| formula | symmetry | system | theory | remark | result | measured |
|---|---|---|---|---|---|---|
| ScCoSb | F-43m | - | r2SCAN + SOC | - | MAE per unit volume -0.45 MJ/m³; E_MCA -0.16 meV per magnetic atom | - |
| monoclinic lithium thallium iridium oxide Li2Tl2IrO6 | C2/m, No. 12 | - | DFT-r2SCAN | - | principal EFG component V_zz at the Ir site 11.2 ×10²¹ V/m²; EFG asymmetry parameter η at the Ir site 0.50; unsigned quadrupole coupling constant (QCC) of Ir 221 MHz; highest Ir NQR frequency 115 MHz | - |
| tetragonal copper mercury aluminum sulfide CuHg2AlS4 | I-4, No. 82 | - | DFT-r2SCAN | - | polaron mass for holes 1.3 mₑ | - |
| tetragonal germanium(IV) oxide | - | native Ge interstitial, in the growth environment that most promotes this defect | r2SCAN with HSE06 band edges | further charges may be stable | ΔH_f (E_F = E_VBM + E_g/2) 2.66 eV | - |
| Hf2RuPdBi2 | I-42d | Hf vacancy | DFT-HSE06 | further charges may be stable | ε(−1/−2) − E_v 0.07 eV; E_c − ε(−1/−2) 0.48 eV; ε(−2/−3) − E_v 0.38 eV; E_c − ε(−2/−3) 0.17 eV; ε(−3/−4) − E_v 0.42 eV; E_c − ε(−3/−4) 0.13 eV | - |
| orthorhombic Sc2Mo3O12 (scandium(III) molybdate) | Pbcn, No. 60 | O-site C, Wyckoff position 8d at (0.17, 0.36, 0.2) | r2SCAN with HSE06 band edges | further charges may be stable | ε(+4/+3) − E_v 1.51 eV; E_c − ε(+4/+3) 3.63 eV; ε(+3/+2) − E_v 2.12 eV; E_c − ε(+3/+2) 3.02 eV | - |
| monoclinic S6Sb3Y | P2_1/m, No. 11 | valence-band holes | r2SCAN + SOC | The undoped crystal's own electrons and holes change the coefficient by 10 μV/K or more up to 10¹⁸ per cm³ at 900 K, and the second set's often at heavier doping and lower temperature too. Those values hang on the gap, and on giving electrons and holes the same relaxation time. r2SCAN usually makes a gap too narrow. HSE06 gives these bands a gap of 1.49 eV | Seebeck coefficient S at T = 300 K and doping concentration 1e+21 cm⁻³ 8 μV K⁻¹ | - |
| rhombohedral SrAu6Al intermetallic | R-3m, No. 166 | - | DFT-r2SCAN | - | principal EFG component V_zz at the Au site -12.9 ×10²¹ V/m²; EFG asymmetry parameter η at the Au site 0.44 | - |
| tetragonal strontium cobalt zinc germanide SrCoZnGe2 | I-4m2, No. 119 | - | DFT-r2SCAN | - | principal EFG component V_zz at the Ge site 8.19 ×10²¹ V/m²; EFG asymmetry parameter η at the Ge site 0.75; unsigned quadrupole coupling constant (QCC) of Ge 38.8 MHz; highest Ge NQR frequency 6.17 MHz | - |
| NaLi3SiO4 | I41/a | N on O's site, site 16f at 0.05 0.42 0.7, in the growth that favours it most | r2SCAN with HSE06 band edges | - | defect formation energy at the valence band maximum (q = +1) 0.52 eV | - |
| palmierite-type strontium orthovanadate | - | - | GW (G0W0@r2SCAN) | - | calculated bandgap energy 5.93 eV | optical gap = 3.75 eV (powder, diffuse reflectance edge) |
| rhombohedral calcium bismuth hafnium oxide CaBi2HfO6 | R3, No. 146 | Ca-on-Bi antisite, 3a site (0, 0, 0.22), most favorable growth conditions for the defect | r2SCAN with HSE06 band edges | - | ΔH_f (E_F = E_VBM + E_g/2) -0.53 eV | - |
| trigonal AsCaO6V | P-31c, No. 163 | O vacancy | DD-RSH-CAM | further charges may be stable; By its imaginary polar vibration the perfect crystal would distort at 0 K, and these numbers are for the undistorted form | ε(+2/+1) − E_v 2.19 eV; E_c − ε(+2/+1) 2.20 eV | - |
| monoclinic Ba2Sr3Zn4 intermetallic | P2_1/c, No. 14 | - | DFT-r2SCAN | - | current spin polarization -8 % | - |
| Y3IrSi2 | Pnma | 193Ir Mössbauer spectrum | DFT-r2SCAN | - | quadrupole splitting (QS) at the Ir site 6.18 mm/s; principal EFG component V_zz at the Ir site 40.0 ×10²¹ V/m²; EFG asymmetry parameter η at the Ir site 0.10 | - |
| LaIrIn | Pnma | - | DFT-r2SCAN | - | principal EFG component V_zz at the Ir site 26.8 ×10²¹ V/m²; EFG asymmetry parameter η at the Ir site 0.56 | - |